Computed values

Task: estimate the HSE result for the copper zinc iodide Cu2ZnI4 in P-42m.
Answer: volume 32.2 Å³/atom

Task: estimate the N12 result for NH4At in Imm2 (+1% biaxial strain in the (001) plane).
Answer: volume 18.3 Å³/atom

Task: estimate the r²SCAN result for Si2C3 in C2/m.
Answer: volume 10.0 Å³/atom

Task: estimate the HSE result for Cu3AgSi2Se6 in P1.
Answer: theoretical band gap 1.65 eV

Task: estimate the HSE result for Y6PO12 in R-3 (remark: without LO-TO splitting).
Answer: highest zone-center phonon 710 cm-1

Q: What does evGW0@r2SCAN give for the strontium copper phosphide SrCuP in F-43m?
A: The theoretical band gap is 0.66 eV.

Task: estimate the r2SCAN+D3(BJ)+SOC result for intermetallic PdInSn in P4_2/mmc.
Answer: formation energy -0.44 eV/atom

Q: What does HSE give for the copper gallium scandium telluride Cu2GaScTe4 in I-4 (remark: doubtful: it includes the strain energy of another functional's geometry)?
A: The formation energy is -0.60 eV/atom.

Q: What does GGA-PBEsol give for PbSiGe4 in Cc?
A: The formation energy is 0.13 eV/atom.

Q: What does r²SCAN give for stannite-type Cu2ZnSiTe4 (-1.2% (100) biaxial strain)?
A: The volume is 26.3 Å³/atom.

Task: estimate the r2SCAN+SOC result for NaGeSb in P63mc.
Answer: theoretical smallest direct gap 0.651 eV

Task: estimate the r2SCAN+D3(BJ) result for Bi2Se2Te in Cm.
Answer: volume 30.9 Å³/atom
Measurements on Bi2Se2Te (R-3m) find a volume of 29.43 Å³/atom (diffraction).

Task: estimate the r²SCAN result for Ag2HgGeS4 in I-42m (-1% (001) biaxial strain).
Answer: lowest optical phonon at the zone centre (negative if imaginary) 21.69 cm⁻¹

Task: estimate the r²SCAN result for the gallium aluminum phosphide GaAl2P3 in P3m1 (under 1.5 GPa pressure).
Answer: change in volume -1.600 %

Task: estimate the r2SCAN+SOC result for the rubidium zinc phosphide Rb4ZnP2 in R-3m.
Answer: hole mass (harmonic mean over directions) 2.036 m_e

Task: estimate the HSE result for the actinium rhodium hydride AcRhH6 in R-3m (-3% (0001) biaxial strain).
Answer: lowest optical phonon at the zone centre (negative if imaginary) 94.42 cm⁻¹